[DFT (PBEsol)] tetragonal Pb4STe3 in P4/mmm, ε_[001] = +2%, uniaxial: volume = 32.3 Å³/atom
[PET-OMAD-S (machine-learned potential)] orthorhombic AlNZr3 in Cmcm: volume = 17.1 Å³/atom
[Stillinger-Weber (force field)] Cd3HgS4 in R3m, +1% biaxial strain in the (11-20) plane: volume = 25.2 Å³/atom
[DFT (PBEsol)] triclinic Ba10N4S3Se in P1: volume = 29.6 Å³/atom
[DFT (PBEsol)] trigonal CoFe3MnPd in P3m1, 20 GPa: volume = 10.7 Å³/atom
[rev-vdW-DF2] trigonal S4Se6Sn3Ti2 in P3m1: volume = 23.3 Å³/atom
[BEEF-vdW] tetragonal NNbV in P4/nmm: volume = 11.8 Å³/atom
[HSE06+D3(BJ)] triclinic C26H8I2F14N2O4 in P-1: volume = 12.2 Å³/atom
[DFT (PBEsol)] monoclinic GaIn5P4Sb2 in Cm, biaxially strained by -0.8% in the (001) plane: volume = 27.0 Å³/atom
[r2SCAN meta-GGA] tetragonal RuTa3 in P4/mmm, biaxially strained by +1.5% in the (001) plane: volume = 17.1 Å³/atom
[r2SCAN meta-GGA] NaBiTi2O6 in C2/m: volume = 15.3 Å³/atom
[rev-vdW-DF2] monoclinic Cl2MnO2Sn2 in C2/m, FM configuration: volume = 19.9 Å³/atom
[PET-OMat-S+D3(BJ) (machine-learned potential)] cubic CSe2 (carbon diselenide) in Pa-3, 1 GPa: volume = 26.8 Å³/atom
[r2SCAN meta-GGA] orthorhombic AuCu2Pd6Sn3 in Pmmm, biaxially strained by -2.25% in the (010) plane: volume = 15.6 Å³/atom
[PET-OMat-S (machine-learned potential)] rhombohedral Ba6O15Pt5 in R32: volume = 16.3 Å³/atom
[r2SCAN meta-GGA] tetragonal Ge3O8Sr5 in I4mm: volume = 15.0 Å³/atom
[rVV10] triclinic C14H12O8S4 in P-1, ε_[100] = +3.6%, uniaxial (remark: doubtful: the cell isn't fully relaxed): volume = 11.1 Å³/atom [observed: unstrained C14H12O8S4 (P-1): volume = 11.43 Å³/atom (100 K, diffraction)]
[DFT (PBEsol)] triclinic Cl3CoCuI in P1: volume = 27.0 Å³/atom
[PET-OMAD-S+D3(BJ) (machine-learned potential)] rhombohedral AgCN (silver cyanide) in R3m (remark: doubtful: it relaxed to a cell whose proportions differ from the given one's by over 8%): volume = 16.0 Å³/atom
[Stillinger-Weber (force field)] Cd2Zn4Se3S3 in P1: volume = 22.9 Å³/atom
[r2SCAN meta-GGA] Sc2CrMnCSi2 in Cm, Cm order with 100% unlike pairs (remark: doubtful): volume = 14.5 Å³/atom
[DFT (PBEsol)] trigonal Al2Fe2Si in P-3m1: volume = 12.9 Å³/atom
[r2SCAN+D3(BJ)] trigonal Hf3S5Te in P3m1, biaxially strained by +3.6% in the (0001) plane: volume = 24.8 Å³/atom
[DFT (PBEsol)] tetragonal Gd2CuO4 (gadolinium cuprate) in I4/mmm, ε_[100] = -0.8%, uniaxial: volume = 12.5 Å³/atom [observed: unstrained Gd2CuO4 (I4/mmm): volume = 12.85 Å³/atom (diffraction)]
[r2SCAN meta-GGA] rhombohedral AsSb2Te in R-3m: volume = 27.7 Å³/atom
[DFT (PBEsol)] LaPtAu2 in C2/c, at 1.5 GPa: volume = 20.7 Å³/atom
[optB86b-vdW] PuSb in P4/mmm: volume = 25.5 Å³/atom [observed: PuSb (Fm-3m): volume = 30.15 Å³/atom (diffraction)]
[r2SCAN meta-GGA] tetragonal Mo8Nb in I4/mmm, biaxially strained by +0.5% in the (001) plane: volume = 16.0 Å³/atom
[HSE06 hybrid DFT] Cs2TeO2F4 in I4/mmm, at 4 GPa: volume = 18.9 Å³/atom
[rVV10] monoclinic PtS6Ti2 in C2/m, 6 GPa: volume = 18.1 Å³/atom
[DFT (PBEsol)] rhombohedral BN4PSi in R3: volume = 11.8 Å³/atom
[MS-PBEl] B2 PdAl in Pm-3m, -0.8% biaxial strain in the (001) plane (remark: doubtful: the k-mesh, or the interpolation on it, may be too coarse): volume = 14.2 Å³/atom